B3LYP run on filled skutterudite CeRu₄P₁₂ finished: unit-cell parameter a = 8.152 angstrom; vs measured: a = 8.038 Å (filled skutterudite)
OFR2 run on CaMg₂Bi₂ (P3̄m1) finished: unit-cell parameter a = 4.714 angstrom, unit-cell parameter c = 7.603 angstrom; vs measured: a = 4.724, c = 7.651 Å (173 K, diffraction)
r2SCAN+D4 run on Cs₂CO₃ (P2₁/c) finished: unit-cell parameter a = 6.085 angstrom, unit-cell edge length b = 10.094 angstrom, unit-cell parameter c = 8.224 angstrom, β angle = 97.38 degrees
RPBE run on CrB (Cmcm) finished: unit-cell parameter a = 2.944 angstrom, unit-cell edge length b = 7.880 angstrom, unit-cell parameter c = 2.931 angstrom; vs measured: a = 2.972, b = 7.865, c = 2.93 Å (powder, X-ray diffraction, on the paper's own axes)
r²SCAN run on Ruddlesden-Popper Ba₂ZrS₄ finished: unit-cell parameter a = 4.982 angstrom, unit-cell parameter c = 15.824 angstrom; vs measured: a = 4.854, c = 15.911 Å (single crystal, 100 K, single-crystal X-ray diffraction)
revPBE run on Bi₄GeTe₇ (P3̄m1) (remark: it relaxed far from the starting structure) finished: unit-cell parameter a = 4.439 angstrom, unit-cell parameter c = 31.521 angstrom; vs measured: a = 4.36 Å (GeSb4Te7 type, trigonal)
HSE run on SrZrO3 (Pnma) finished: unit-cell parameter a = 5.827 angstrom, unit-cell edge length b = 8.193 angstrom, unit-cell parameter c = 5.779 angstrom; vs measured: a = 5.804, b = 8.213, c = 5.808 Å (powder X-ray diffraction, on the paper's own axes)
PBE0 run on zinc blende BeSe finished: unit-cell parameter a = 5.151 angstrom; vs measured: a = 5.148 Å
RPBE run on β-NaFeO2-type ZnGeN₂ finished: unit-cell parameter a = 5.554 angstrom, unit-cell edge length b = 6.552 angstrom, unit-cell parameter c = 5.289 angstrom; vs measured: a = 5.45 Å (powder, neutron diffraction, on the paper's own axes)
HSE run on orthorhombic GeSe finished: unit-cell parameter a = 11.089 angstrom, unit-cell edge length b = 3.807 angstrom, unit-cell parameter c = 4.573 angstrom; vs measured: a = 10.828, b = 3.834, c = 4.382 Å (orthorhombic Pnma, 300 K, Pnma setting, powder XRD, on the paper's own axes)
rVV10 run on rhombohedral Bi finished: unit-cell parameter a = 4.632 angstrom, unit-cell parameter c = 12.072 angstrom; vs measured: a = 4.546, c = 11.86 Å (hex)
HSEsol run on ScCl3 (R-3) finished: unit-cell parameter a = 6.367 angstrom, unit-cell parameter c = 18.973 angstrom; vs measured: a = 6.38, c = 17.79 Å (hexagonal)